[MS0] Mg3HgS4 (P-43m), -1.5% [001] uniaxial strain: cell volume per atom = 23.3 Å3/atom
[rMS-RPBEl] Sc4Zr2Bi2ON (I4/mmm): cell volume per atom = 18.7 Å3/atom
[DFT-HSE06] GePb5C2 (P3m1): cell volume per atom = 25.8 Å3/atom
[DFT-PBEsol] La2CoSn (R3m), +0.8% (11-20) biaxial strain: cell volume per atom = 24.1 Å3/atom
[DFT (LDA)] Al2PSb (Pmc21), P = 6 GPa: cell volume per atom = 22.5 Å3/atom
[DFT-PBEsol] CdZn3S3Te (P3m1): cell volume per atom = 22.7 Å3/atom
[GAM] Ca2RhAgGa (Imm2): cell volume per atom = 23.9 Å3/atom
[DFT-r2SCAN] γ-TeO2 (P212121): cell volume per atom = 15.8 Å3/atom; vs experiment: volume = 15.23 Å³/atom (diffraction)